Calculated properties

We ran optB86b-vdW on Lu5Sn3 intermetallic in No. 193 and found that its E_f is -0.68 eV atom⁻¹. When BaIn2O4 (P21/c) is measured, the band gap is 2.8 eV (monoclinic, powder, diffuse reflectance). We ran DD-RSH-CAM with spin-orbit coupling on the barium indium oxide BaIn2O4 in No. 14 (using the r²SCAN-relaxed structure) and found that its theoretical VBM–CBM gap is 3.75 eV. Experiment gives TaV2 (Fd-3m) a bulk modulus of 200 GPa (C15, at low temperatures). When C15 TaV2 is calculated with rVV10, the K0 is 199 GPa. As measured, Tl6SeI4 (P4/mnc) has a band gap of 1.86 eV (single crystal, indirect). We ran DFT-HSE06 on Tl6SeI4 in P4/mnc and found that its theoretical VBM–CBM gap is 2.26 eV. Experiment gives GdPd (Cmcm) a formation enthalpy of -165 kJ/mol (298 K, high temperature calorimetry). We ran MACE-MPA-0 (a learned potential that was trained on PBE), at its own relaxed structure and not DFT's on GdPd intermetallic in No. 63 and found that its E_f is -0.88 eV atom⁻¹. Experiment gives Ba2YTaO6 (Fm-3m) a band gap of 4.6 eV (powder, diffuse reflectance). We ran revPBE+D3 on cubic Ba2YTaO6 and found that its theoretical VBM–CBM gap is 3.53 eV. Measurements on YbCl2 (Pbca) find a = 6.7, b = 13.18, c = 6.96 Å (diffraction, on the paper's own axes). When the ytterbium chloride YbCl2 in No. 61 is calculated with BLYP, the lattice constant a is 6.881 Å, the lattice parameter b is 13.555 Å and the unit-cell parameter c is 7.063 Å. Experimentally, CuI (F-43m) has a zone-centre TO phonon of 128 cm⁻¹ (zinc blende, 190 K, Raman). We ran MS2 on marshite (CuI) and found that its νTO(Γ) is 134 cm⁻¹. We ran B3LYP on Nb2AlC MAX phase in No. 194 (remark: without LO-TO splitting) and found that its ω_max(Γ) is 626 cm⁻¹. As measured, AuSe (C2/m) has a formation enthalpy of -9.008 kJ/mol. When the gold selenide AuSe in No. 12 is calculated with HSEsol, the E_f is -0.09 eV atom⁻¹. As measured, Fe2B (I4/mcm) has a volume of 9.24 Å³/atom (diffraction). We ran PET-OMat (a learned potential that was trained on PBE), at its own relaxed structure and not DFT's on CuAl2-type Fe2B and found that its V/N is 9.0 Å³/atom. Experiment gives V2O3 (R-3c) a bulk modulus of 167.82 GPa (α-Al2O3 type (trigonal), single crystal, 298 K, isothermal, Hill average, ultrasonic pulse). We ran r2SCAN0 on corundum-type V2O3 and found that its K0 is 239 GPa. In experiments on Tm2CdS4 (Fd-3m), a = 11.085 Å (experimental value from ICSD). When the thulium cadmium sulfide Tm2CdS4 in No. 227 is calculated with PBE+D3, the lattice constant a is 11.056 Å. In the lab, NaCeP2Se6 (P21/c) shows a volume of 25.52 Å³/atom (293 K, diffraction). When NaCeP2Se6 in No. 14 is calculated with r2SCAN+D3, the V/N is 25.1 Å³/atom. In experiments on HoPO4 (I41/amd), the highest zone-centre phonon is 1057 cm⁻¹ (Raman). We ran PET-OMat, harmonic, on a structure that the potential relaxed and DFT didn't on HoPO4 in I41/amd (remark: without LO-TO splitting) and found that its ω_max(Γ) is 1012 cm⁻¹. Measurements on RhSe2 (Pa-3) find a = 6.002 Å (pyrite). When pyrite-type RhSe2 is calculated with r2SCAN+D3, the lattice constant a is 6.018 Å. When K2Cd(CN)4 in Fd-3m is calculated with HSEsol, the theoretical VBM–CBM gap is 7.67 eV. As measured, PbTe (Fm-3m) has a C44 of 13.43 GPa (altaite, 298 K). When altaite (PbTe) is calculated with revTPSS, the C33 is 118 GPa, the C44 is 13.2 GPa and the C66 is 13.2 GPa. In the lab, Cs2ZnSn3Se8 (P212121) shows a = 7.815, b = 12.653, c = 18.375 Å (293 K, diffraction, on the paper's own axes). We ran optB88-vdW on Cs2ZnSn3Se8 in P212121 and found that its lattice constant a is 7.887 Å, its lattice parameter b is 12.600 Å and its unit-cell parameter c is 18.580 Å. Experimentally, B6O (R-3m) has a bulk modulus of 223 GPa (ceramic, 298 K, with <1% boron, extrapolated to zero porosity). We ran revPBE on α-B6O and found that its K0 is 221 GPa. In the lab, SrIn2O4 (Pnma) shows a = 9.809, b = 3.265, c = 11.449 Å (diffraction, on the paper's own axes). When SrIn2O4 in Pnma is calculated with DFT-HSE06, the lattice constant a is 9.844 Å. When YAl3 (P63/mmc) is measured, the formation enthalpy is -185.6 kJ/mol (Calvet calorimetry). We ran revPBE+D3 on D019 YAl3 and found that its E_f is -0.44 eV atom⁻¹. When Ba3Ho2P4S16 in No. 60 is calculated with SCAN, the E_f is -1.38 eV atom⁻¹. In the lab, Bi2S3 (Pnma) shows a volume of 25.36 Å³/atom (diffraction). When bismuthinite (Bi2S3) is calculated with LAK, the V/N is 28.1 Å³/atom. Experimentally, La3Si2 (P4/mbm) has a = 7.87, c = 4.5 Å. We ran DFT-PBEsol on the lanthanum silicide La3Si2 in No. 127 and found that its unit-cell parameter c is 4.362 Å. When the cesium copper chloride Cs2CuCl4 in No. 62 is calculated with r2SCAN+rVV10, the polycrystalline shear modulus G is 6.25 GPa, the E_iso is 16.7 GPa, the isotropic Poisson's ratio is 0.334, the C11 is 30.3 GPa, the C12 is 7.8 GPa and the C13 is 12.7 GPa. When CsGeB3O7 in No. 33 is calculated with revTPSS, the E_f is -2.23 eV atom⁻¹. As measured, CoSb3 (Im-3) has a highest zone-centre phonon of 275 cm⁻¹ (skutterudite, highest infrared-active F_u mode, far-infrared spectroscopy). When CoSb3 skutterudite is calculated with DFT-PBE (remark: without LO-TO splitting), the ω_max(Γ) is 258 cm⁻¹. Experiment gives CuFe2S3 (Pnma) a bulk modulus of 55.3 GPa (cubanite, single crystal, isothermal, pressure derivative assumed 4, static compression). We ran vdW-DF2 on cubanite (CuFe2S3) in No. 62 and found that its K0 is 55 GPa. Experimentally, CrB (Cmcm) has a volume of 8.55 Å³/atom (diffraction). We ran DFT-r2SCAN on orthorhombic CrB and found that its V/N is 8.3 Å³/atom. When β-FeSe in No. 129 is calculated with B3LYP, the site-resolved spin magnetic moment of Fe is 3.29 Bohr magnetons. We ran MS2 on AlB2-type VB2 and found that its C33 is 504 GPa, its C44 is 241 GPa and its C66 is 310 GPa.